Calculated properties

compound	space group	system	experiment	functional	remark	result
Al13Mn4Si4	I-4m2, no. 119	-	-	HSE03	-	D(E) averaged from about 0.4 eV below to about 0.4 eV above EF 0.362 states/eV per atom; degree of spin polarisation around EF 1.22 %; largest local magnetic moment (spin contribution) 3.106 μB
Cd4HgSSe4	Imm2, no. 44	(100) face, 6.4 Å thick	-	HSE06	-	IP 6.1 eV
Nb2Te	C2/m	S substituting for Te (site 2 of 2), 1 in 12	-	PBEsol	-	D(E) averaged from about 0.4 eV below to about 0.4 eV above EF 0.620 states/eV per atom
SnSr2	Pnma, no. 62	(001) face, 20.0 Å thick	-	SOGGA	-	electron affinity 2.4 eV
CsCl-type InRh	Pm-3m, no. 221	substitutional Ni impurity at the Rh site, dopant: Ni, 6.25%	-	HSE06	-	D(E) averaged from about 0.4 eV below to about 0.4 eV above EF 0.402 states/eV per atom
Ba2MoO4	I4/mmm, no. 139	(001) face, 20.2 Å thick	-	OFR2	-	calculated E_gap 0.0 eV
Ag3Cu2	P4mm, no. 99	(110) face, 8.1 Å thick	-	MS-PBEl	doubtful	D(E) averaged from about 0.2 eV below to about 0.2 eV above EF 0.338 states/eV per atom
As8Be2Cd2Pb3Sn	C2, no. 5	-	-	HSE06	-	calculated E_gap 0.0 eV
FeRu2V5	I4/mmm, no. 139	(100) face, 8.3 Å thick	-	r²SCAN	-	vacuum work function 4.8 eV
C3Nb2VW	R3m, no. 160	(11-20) face, 6.1 Å thick	-	r2SCAN+SOC	-	D(E) averaged from about 0.2 eV below to about 0.2 eV above EF 0.507 states/eV per atom
B2 AlRu	Pm-3m, no. 221	substitutional Pd impurity at the Ru site, 1 in every 16 substituted	-	r²SCAN	-	D(E) averaged from about 0.4 eV below to about 0.4 eV above EF 0.686 states/eV per atom
CoHfMnNb	F-43m, no. 216	(110) face, 4.3 Å thick	-	PBEsol+SOC	-	D(E) averaged from about 0.2 eV below to about 0.2 eV above EF 1.117 states/eV per atom; largest local magnetic moment (spin contribution) 2.101 μB; largest absolute orbital contribution to an atom's magnetic moment 0.035 μB
Cu4In2MgTi	P4/mmm, no. 123	substitutional vanadium impurity at the Ti site, 1 in every 4 substituted	-	AM05	-	D(E) averaged from about 0.4 eV below to about 0.4 eV above EF 0.389 states/eV per atom
In3Ir2Mg3Pd	-	film, in (10-10) orientation,, roughly 13 angstroms thick, using the ordered phase's crystallographic axes	-	HSE06	-	vacuum work function 4.1 eV
Br5Cs2Na3	C2/m, no. 12	-	-	HSE06	-	calculated E_gap 5.1 eV
hcp Ag	P63/mmc, no. 194	(10-11) face, 6.6 Å thick	Ag (Fm-3m): mean surface energy = 1.1 J/m² (solid-vapour, at the melting point)	EAM (force field)	-	surface energy 0.7 J m-2
Se3Y2	R-3c, no. 167	(10-11) face, 5.9 Å thick	-	r²SCAN	-	calculated E_gap 1.8 eV
Sc5AgS8	F-43m	-	-	r²SCAN	-	E_form -2.0 eV atom⁻¹
Cd7S2Se6Zn	Pm, no. 6	neutral vacancy on the S sublattice (next to 4 Cd), supercell size: 32 atoms	-	r2SCAN0+SOC	-	calculated largest spacing between adjacent energy levels near the Fermi level 2.687 eV; calculated energy of the lowest unoccupied state relative to the highest occupied state 2.687 eV
AlO6ScZn3	R3m, no. 160	neutral vacancy on the O sublattice (site 2 of 6), supercell size: 33 atoms	-	PBEsol+U	-	calculated largest spacing between adjacent energy levels near the Fermi level 2.640 eV; calculated energy of the lowest unoccupied state relative to the highest occupied state 2.640 eV
HfZrS2Se2	C2/m	sheet, 3 layers	-	r2SCAN+rVV10	-	hole effective mass mh* harmonically averaged over directions 0.233 m_e
Al3Ni2Ru3Ti2	C2/m, no. 12	(100) face, 11.9 Å thick	-	r²SCAN	-	D(E) averaged from about 0.2 eV below to about 0.2 eV above EF 0.597 states/eV per atom
FO3ScSr2	P4/nmm, no. 129	-	FO3ScSr2 (K2MgF4-type layered perovskite, I4/mmm): band gap = 5.38 eV (powder, diffuse reflectance spectroscopy)	DD-RSH-CAM	-	calculated largest spacing between adjacent energy levels near the Fermi level 6.968 eV; calculated energy of the lowest unoccupied state relative to the highest occupied state 6.968 eV
y-O7Si2Y2	-	-	-	DSH	-	calculated largest spacing between adjacent energy levels near the Fermi level 9.035 eV; calculated energy of the lowest unoccupied state relative to the highest occupied state 9.035 eV
Pd2Si2Yb	I4/mmm, no. 139	-	-	MS-B86bl	-	D(E) averaged from about 0.4 eV below to about 0.4 eV above EF 0.509 states/eV per atom
PuPt2	Fd-3m	Al substituting for Pt, 1 in 16	-	rVV10	doubtful: it includes the strain energy of another functional's geometry	substitutional energy -0.7 eV
NiSi3Sr	I4mm, no. 107	(100) face, 10.4 Å thick	-	MGGAC	-	calculated E_gap 0.0 eV
trigonal F6Li2Zr	-	(11-20) face, 7.5 Å thick	-	PBEsol	-	IP 7.7 eV
Ca2ScOsO6	P21/c	-	-	MACE-MPA-0+D3(BJ) (machine-learned potential)	not the ground state	V/N 12 Å³/atom
CoPtSi	F-43m	(110) surface, 3.9 Å film	-	PBEsol	-	calculated E_gap 0.0 eV
Mo8Ti	C2/m, no. 12	(010) face, 4.4 Å thick	-	MACE-MPA-0 (machine-learned potential)	-	surface energy 2.5 J m-2
AgIn3P2Se2	P-4m2	Si substituting for P, 1 in 8	-	TM	-	calculated largest spacing between adjacent energy levels near the Fermi level 0.210 eV; calculated energy of the lowest unoccupied state relative to the highest occupied state 0.000 eV